Calculated properties

- rutile-type IrO₂: r²SCAN+rVV10 calculated Eg 0.00 eV; vs measured: band gap 0 eV (rutile, metallic, no gap)
- PbSnSe₃ in Amm2: SCAN (remark: doubtful: the cells may differ in a second way, such as a distortion that only some of them made, so their differences needn't come from the stated change) electronic DOS in a window of about ±0.2 eV centered on the Fermi energy 0.179 states/eV per atom
- Cd₃Mg₃S₂Se₄ in P3m1: r2SCAN volume per atom 26.3 Å3/atom
- PbCdSe₂ in P6₃mc, -4.5% uniaxial deformation along [112̄0], cell otherwise fixed: GLLB-SC harmonic mean of the directional hole effective masses 1.086 m_0
- La3LuCo4Sn2 in Amm2: SOGGA magnetic moment 0.13 Bohr magnetons per atom
- ordered Si₀.₅Sn₀.₅ in P4₁22: PBEsol E_form 0.15 eV/atom
- NbTi4Mo5 in P4/mmm: PBEsol volume per atom 15.5 Å3/atom
- Sc₄CoRu₃C₈ in I4̄2m, external pressure of 3 GPa: PET-OMAD-S (machine-learned potential) volume per atom 10.9 Å3/atom
- K2SnBr6 in I4/m: HSEsol photon energy at which the absorption coefficient reaches 10 μm⁻¹ 3.516 eV, reflectance (589 nm) 9.889 %, real refractive index (589 nm) 1.917, optical constant k at λ = 589 nm 0.000, real refractive index (193 nm) 2.466, optical constant k at λ = 193 nm 0.917
- SrRhHgGa2 in P4/mmm: r2SCAN (remark: doubtful: two programs disagree under PBEsol) optical constant k at λ = 589 nm 2.483
- VReSe₃Te in Pm, -3% biaxial strain parallel to (001), zero out-of-plane strain: r²SCAN+D3(BJ) electronic DOS in a window of about ±0.2 eV centered on the Fermi energy 0.305 states/eV per atom, E_strained − E_unstrained 27.55 meV per atom, average of the two in-plane principal stresses (tension taken as positive) -7.292 GPa
- MgZr₃Ir₂NiGa₂ in Amm2: r2SCAN electronic DOS in a window of about ±0.2 eV centered on the Fermi energy 0.550 states/eV per atom
- CrRu₅Si₄ in P4/mmm: r2SCAN (remark: not the ground state) bulk modulus 263 GPa
- MgPdO3 in P63/mmc: AM05 volume per atom 16.0 Å3/atom
- CeNi₃B₂ in P6/mmm: PBEsol E_form -0.39 eV/atom
- Hf₂IrPdSi₂ in Pmn2₁: PBEsol electronic DOS in a window of about ±0.4 eV centered on the Fermi energy 0.499 states/eV per atom, relative energy vs. P21/c ordering 7.369 meV per atom
- MgSc4Ir2 in R-3m: PBEsol frequency of the lowest Γ-point optical mode (negative values denote imaginary frequencies) 78.81 1/cm
- FePd₃Ni₁₂ in P4/mmm: MACE-MPA-0 (machine-learned potential) bulk modulus 197 GPa
- C₃H₂₀N₄S₁₀ in Fmm2: LDA (remark: doubtful) harmonic mean of the directional hole effective masses 5.630 m_0
- ζ′-Au₅Sn: r2SCAN a 5.133 Å, cell length c 14.53 Å, crystallographic density Dx 16.58 g/cm3, avg. NN distance rNN 2.933 Å, minimum first-shell distance around Sn 2.964 Å, longest Sn–neighbour distance in the first coordination sphere 2.973 Å; vs measured: a = 5.092, c = 14.333 Å (diffraction), density 16300 kg/m³ (ζ')
- WCr₂PtC in P4/mmm, +0.5% equibiaxial strain in (001): PBEsol+SOC calculated Eg 0.00 eV
- GaAl₂C in P6₃/mmc: HSE06 electronic DOS in a window of about ±0.2 eV centered on the Fermi energy 0.123 states/eV per atom
- Sn4Ge4SeSTe6 in P-1, +2.4% biaxial strain in the (001) plane: PET-MAD-S 1.6 (machine-learned potential) volume per atom 29.2 Å3/atom
- Ti2TaSn in P42/mmc, +1% biaxial strain in the (001) plane: PBEsol electronic DOS in a window of about ±0.2 eV centered on the Fermi energy 1.643 states/eV per atom, E_strained − E_unstrained 3.177 meV per atom, average of the two in-plane principal stresses (tension taken as positive) 2.696 GPa
- NiPt in Amm2, [001] axis strained uniaxially by +0.5%: r2SCAN reflectance (589 nm) 67.80 %, real refractive index (589 nm) 2.577, optical constant k at λ = 589 nm 4.384, real refractive index (193 nm) 1.292, optical constant k at λ = 193 nm 1.610
- Hf₂NbTe₆ in P3̄1m, P3̄1m ordering, 67% unlike pairs: rev-vdW-DF2 volume per atom 28.3 Å3/atom
- NiPd5 in C2/m, on the lattice of PtPd5: r2SCAN avg. NN distance rNN 2.746 Å, average of the 12 shortest interatomic distances from the Ni site 2.765 Å
- Cu2TiS3 in Cc: PBEsol+DMFT calculated Eg 0.47 eV
- BeSe₂ in Pa3̄, external pressure of 2 GPa: rMS-RPBEl calculated minimum direct band gap 1.011 eV
- SrPtSn₂Ge in I4mm: RPA@r²SCAN E_form -0.62 eV/atom
- Si₂CN₄ in Aea2, -1.5% equibiaxial strain in (010): GLLB-SC (remark: doubtful) harmonic mean of the directional hole effective masses 2.940 m_0
- ordered Mg₀.₅Cd₀.₅ in R3̄m: r2SCAN polycrystalline P-wave velocity 3.625 km s⁻¹, aggregate shear-wave velocity VS 1.766 km s⁻¹, θD^el 211.8 K